| Compound | Symmetry | Case | Functional | Remark | Result | observed |
|---|---|---|---|---|---|---|
| GaAl5 | P-6m2 | - | PBEsol | - | ρλ along the c-axis 4.657 10⁻¹⁶ Ω m² | - |
| Li₂Tl₂SSe₃ | C2 | - | r2SCAN | - | hole effective mass mh* harmonically averaged over directions 0.424 m_e; largest normal-mode wavenumber at the simulation cell's Brillouin-zone center 365.2 1/cm | - |
| HfNb₃Si₂C₆ | P3m1 | using the HfTi₃Si₂C₆ cell parameters | r2SCAN | - | average nearest-neighbour interatomic distance 1.960 Å; average Nb-site bond length (4 nearest neighbors) 2.047 Å | - |
| rock-salt ScN | - | [111] axis strained by +4.5%, remaining dimensions unchanged | PBEsol | without LO-TO splitting | top zone-centre optical mode 267 1/cm | ScN (Fm-3m): highest zone-centre phonon = 340.7 cm⁻¹ (film, spectroscopic ellipsometry) |